Simulation summary

NbZrHf$_2$N$_4$ (#187) was studied in r2SCAN, where its volume equals 11.5 Å³/atom.
Within PET-MAD-S 1.6 (machine-learned potential), Pd$_4$S (#114) is found to have a volume of 15.0 Å³/atom.
VNbCdO$_6$ (#38) was studied in PET-OMAD-S+D3(BJ) (machine-learned potential), where its volume equals 18.1 Å³/atom.
BiK$_2$Rb (#187) was studied in PBEsol, where its volume equals 46.0 Å³/atom.
TaFeRhZn (F-43m) was studied in PBEsol, where its volume equals 13.4 Å³/atom.
RhAgCuI$_6$ (#146) was studied in LDA, where its volume equals 28.2 Å³/atom.
Within PBEsol, MoNb$_3$ (#123) is found to have a volume of 16.8 Å³/atom.
SnZn$_2$GeAsSb$_3$ (#1) was studied in PET-OMat-S (machine-learned potential), where its volume equals 29.5 Å³/atom.
Within SevenNet-0 (machine-learned potential), Mn$_3$CrHf$_2$ (#166) is found to have a volume of 14.3 Å³/atom.
Within r2SCAN, GaAlAgLiS$_4$ (#82) is found to have a volume of 20.7 Å³/atom.
Within PBEsol, Ta4Ga2N (Pbam) is found to have a volume of 15.2 Å³/atom.
Within r2SCAN, Ni2AgSn4 (C2/m) is found to have a volume of 19.8 Å³/atom.
Cd2K2STeSe (Cm) was studied in OFR2, where its volume equals 30.5 Å³/atom.
Mo$_2$O$_3$ (#167) was studied in PBEsol, where its volume equals 10.3 Å³/atom.
Mg$_6$STe$_3$Se$_2$ (#12) was studied in r2SCAN, where its volume equals 22.9 Å³/atom.
Within r2SCAN, Ga$_2$CrSb$_2$ (#72) is found to have a volume of 20.7 Å³/atom.
Within PBEsol, CrFe3Sb4 (P-3m1) is found to have a volume of 17.2 Å³/atom.
CrNb$_2$ZrC$_4$ (#160) was studied in PBEsol, where its volume equals 10.7 Å³/atom.
Within PBEsol, BaSr2Zn4 (Immm) is found to have a volume of 28.6 Å³/atom.
BiInRb$_2$I$_6$ (#225) was studied in PBEsol, where its volume equals 47.0 Å³/atom.
Zr$_2$Se (#194) was studied in PBEsol, where its volume equals 21.1 Å³/atom. Experimentally, Zr2Se (Pnnm) has a volume of 19.91 Å³/atom (diffraction).
Within r2SCAN50, TaKO$_3$ (#221) is found to have a volume of 12.3 Å³/atom. Measurements on TaKO3 (Pm-3m) find a volume of 12.69 Å³/atom (298 K, diffraction).
Within r2SCAN, CuRu$_5$WMo (#38) is found to have a volume of 13.8 Å³/atom.
Cu$_2$Ba$_2$O$_3$ (#12) was studied in r2SCAN, where its volume equals 21.1 Å³/atom.
K$_2$SBr$_6$ (#225) was studied in PBEsol+D3(BJ), where its volume equals 27.4 Å³/atom.
Zn$_6$IrCa$_2$ (#164) was studied in r2SCAN, where its volume equals 17.8 Å³/atom.
RhRb$_3$F$_6$ (#164) was studied in r2SCAN, where its volume equals 22.1 Å³/atom.
Within r2SCAN, Al$_3$Au$_2$AgSc$_3$ (#159) is found to have a volume of 18.4 Å³/atom.
Within r2SCAN+SOC, CuAuLi8 (I41/a) is found to have a volume of 15.9 Å³/atom.
Within HSE06, ZnCu$_2$SiSe$_4$ (#1) is found to have a volume of 21.5 Å³/atom.
Within r2SCAN, SrGe$_2$Sb$_2$ (#12) is found to have a volume of 28.7 Å³/atom.
Within r2SCAN, Hf$_2$Y$_2$N$_3$ (#12) is found to have a volume of 15.1 Å³/atom.